First-principles data

## α-titanium
MACE-MPA-0 (machine-learned potential) results
atomic volume: 17.3 Å^3/atom
lab value: volume 17.66 Å³/atom (diffraction)